DFT results

crystal & symmetry & system & functional & result & expt. \\
\hline
Hf2TaNbN4 & P-6m2 & P-6m2 order with 20% unlike pairs & TPSS & electronic density of states near the Fermi level (within about 0.4 eV) 0.311 states/eV per atom & - \\
As2Cl2FeNb & P-6m2 & alternating spin-up and spin-down (0001) planes & PBEsol & electronic density of states near the Fermi level (within about 0.4 eV) 0.540 states/eV per atom; largest single-site spin moment (m_max) 0.346 μ_B & - \\
IrCo4Si10 & I4/mmm & - & r2SCAN & electronic density of states near the Fermi level (within about 0.4 eV) 0.327 states/eV per atom & - \\
strontium manganese arsenide (SrMn2As2) & P-3m1 & in the ferromagnetic phase & r2SCAN & electronic density of states near the Fermi level (within about 0.4 eV) 0.734 states/eV per atom; spin polarization around the Fermi energy -32.08 %; largest single-site spin moment (m_max) 3.078 μ_B & SrMn2As2 (trigonal CaAl2Si2-type, P-3m1): ordered moment = 3.6 μB (for Mn, neutron diffraction) \\